Simulation summary

In the lab, MnV2O4 (Fd-3m) shows a volume of 11.04 Å³/atom (diffraction). We ran B3LYP on MnV2O4 (manganese vanadium oxide) (space group Fd-3m, no. 227) and found that its volume per atom is 11 Å³ per atom.

In experiments on CoTiO3 (R-3), the volume is 10.27 Å³/atom (diffraction). When CoTiO3 (space group R-3) is calculated with revTPSS, the volume per atom is 10 Å³ per atom.

When K2Hg(CN)4 (Fd-3m) is measured, the volume is 23.61 Å³/atom (diffraction). When spinel-type potassium tetracyanomercurate is calculated with optB86b-vdW, the volume per atom is 24 Å³ per atom.

When LiBa4Ta3O12 (P63mc) is measured, the volume is 13.91 Å³/atom (diffraction). We ran BLYP on LiBa4Ta3O12 (space group P63mc) and found that its volume per atom is 15 Å³ per atom.

When BaMn2P2 (I4/mmm) is measured, the volume is 21.29 Å³/atom (diffraction). When BaMn2P2 (barium manganese phosphide) (space group I4/mmm, no. 139) is calculated with r2SCAN+rVV10, the volume per atom is 21 Å³ per atom.

As measured, LiBa4Ga5Se12 (P-421c) has a volume of 27.35 Å³/atom (93 K, diffraction). We ran r2SCAN+rVV10 on LiBa4Ga5Se12 (lithium barium gallium selenide) (space group P-421c, no. 114) and found that its volume per atom is 27 Å³ per atom.

In experiments on FeP4 (C2221), the volume is 14.13 Å³/atom (diffraction). When alpha-FeP4 (space group P21/c) is calculated with PBE0, the volume per atom is 14 Å³ per atom.

Experimentally, LaIr2 (Fd-3m) has a volume of 18.92 Å³/atom (diffraction). We ran PBE0 on LaIr2 intermetallic (space group Fd-3m, no. 227) and found that its volume per atom is 19 Å³ per atom.

We ran OFR2 on chalcopyrite copper gallium telluride and found that its volume per atom is 27 Å³ per atom.

Experiment gives HoPt2 (Fd-3m) a volume of 18.23 Å³/atom (diffraction). When HoPt2 (space group Fd-3m) is calculated with HSE06, the volume per atom is 18 Å³ per atom.

As measured, Cs2ZnGe3S8 (P21/c) has a volume of 27.55 Å³/atom (293 K, diffraction). When Cs2ZnGe3S8 (space group P21/c, no. 14) is calculated with revPBE+D3 (remark: it relaxed far from the starting structure), the volume per atom is 27 Å³ per atom.

As measured, MnMoO4 (C2/m) has a volume of 14.23 Å³/atom (diffraction). When wolframite-type manganese molybdate is calculated with HSE06, the volume per atom is 11 Å³ per atom.

In the lab, Sr2TiO4 (I4/mmm) shows a volume of 13.58 Å³/atom (diffraction). When Ruddlesden-Popper Sr2TiO4 (space group I4/mmm) is calculated with BLYP, the volume per atom is 14 Å³ per atom.

Experiment gives Fe3Ga (Pm-3m) a volume of 12.45 Å³/atom (diffraction). We ran HSE06 on D03 Fe3Ga and found that its volume per atom is 13 Å³ per atom.

As measured, LaAg (Pm-3m) has a volume of 26.58 Å³/atom (diffraction). When CsCl-type LaAg (space group Pm-3m, no. 221) is calculated with BEEF-vdW, the volume per atom is 29 Å³ per atom.

Experiment gives PtSe2 (P-3m1) a volume of 20.18 Å³/atom (diffraction). When platinum diselenide (PtSe2) (space group P-3m1, no. 164) is calculated with BLYP (remark: it relaxed far from the starting structure), the volume per atom is 46 Å³ per atom.

In experiments on AlVTe2O8 (P21/c), the volume is 13.05 Å³/atom (298 K, diffraction). When AlVTe2O8 (space group P21/c) is calculated with AM05, the volume per atom is 13 Å³ per atom.

Measurements on SrMgF4 (P21) find a volume of 13.20 Å³/atom (150 K, diffraction). We ran HSE06+D3 on strontium magnesium fluoride (SrMgF4) (space group P21, no. 4) and found that its volume per atom is 13 Å³ per atom.

When Ba3Ho2P4S16 (Pbcn) is measured, the volume is 24.58 Å³/atom (293 K, diffraction). We ran optB88-vdW on Ba3Ho2P4S16 (space group Pbcn, no. 60) and found that its volume per atom is 25 Å³ per atom.

Experimentally, CaF2 (Fm-3m) has a volume of 13.59 Å³/atom (diffraction). When calcium fluoride (CaF2) (space group Fm-3m, no. 225) is calculated with r2SCANh, the volume per atom is 13 Å³ per atom.

Experiment gives Pb7O4(BO3)Br3 (C2/c) a volume of 21.17 Å³/atom (293 K, diffraction). When Pb7O4(BO3)Br3 (space group C2/c, no. 15) is calculated with revTPSS, the volume per atom is 22 Å³ per atom.

Experimentally, Sr4V2O4(Se2O5)(SeO3)4 (Fdd2) has a volume of 14.90 Å³/atom (296 K, diffraction). When Sr4V2O4(Se2O5)(SeO3)4 (space group Fdd2) is calculated with r2SCAN0, the volume per atom is 15 Å³ per atom.

When Heusler LiPd2Ge (space group Fm-3m) is calculated with BEEF-vdW, the volume per atom is 14 Å³ per atom.

As measured, AlAs (F-43m) has a volume of 22.67 Å³/atom (diffraction). We ran r2SCAN+rVV10 on aluminum arsenide (AlAs) and found that its volume per atom is 23 Å³ per atom.